First-principles data

crystal & space group & system & theory & mean atomic volume [Å³ per atom] & experimental value \\
\hline
ordered Sc$_{0.8}$In$_{0.2}$N & Immm & - & DFT-PBEsol & 11.4 & - \\
NaAgCdSnO$_{4}$ & I-4 & - & vdW-DF3-opt1 & 16.0 & - \\
B2 RuAl & Pm-3m & +0.75% biaxial strain in the (110) plane & PET-MAD-S 1.6 (machine-learned potential) & 13.4 & unstrained RuAl (Pm-3m): volume = 13.39 Å³/atom (diffraction) \\
NaScSSe & P3m1 & - & DFT-r2SCAN & 23.9 & - \\
Be$_{2}$CuInTe$_{4}$ & I-42m & - & DFT (LDA) & 24.9 & - \\
Ca$_{2}$Mn$_{2}$Rh$_{2}$AsP$_{3}$ & C2 & - & PET-OMat-S (machine-learned potential) & 16.2 & - \\
LuHAt$_{2}$ & P6$_{3}$/mmc & - & rev-vdW-DF2 & 27.6 & - \\
Sr$_{2}$Cu$_{2}$HgO$_{2}$Se$_{2}$ & I4/mmm & - & MACE-MPA-0 (machine-learned potential) & 19.2 & - \\
SrPb$_{2}$Te$_{3}$ & Immm & - & DFT-r2SCAN & 36.0 & - \\
BaAg$_{2}$SnS$_{2}$Se$_{2}$ & C2 & (001) in-plane biaxial strain of -2% & TM & 25.4 & - \\
TaIrRhZn & I-4m2 & +1.5% [001] uniaxial strain & DFT-HSE06 & 14.7 & - \\
Zr$_{2}$InC & R3m & - & HSEsol & 17.8 & - \\
Sn2SeTe & R-3m & - & DFT-HSE06 & 29.6 & - \\
In$_{5}$GaAs$_{3}$PSb$_{2}$ & P1 & (010) in-plane biaxial strain of -1.2% & PET-MAD-S 1.6 (machine-learned potential) & 28.6 & - \\
TaPd$_{2}$ & I4/mmm & - & DFT-PBEsol & 15.5 & TaPd2 (Immm): volume = 15.36 Å³/atom (diffraction) \\
Ag$_{5}$Sn & C2 & (100) in-plane biaxial strain of -3% & PET-MAD-S 1.6 (machine-learned potential) & 17.9 & - \\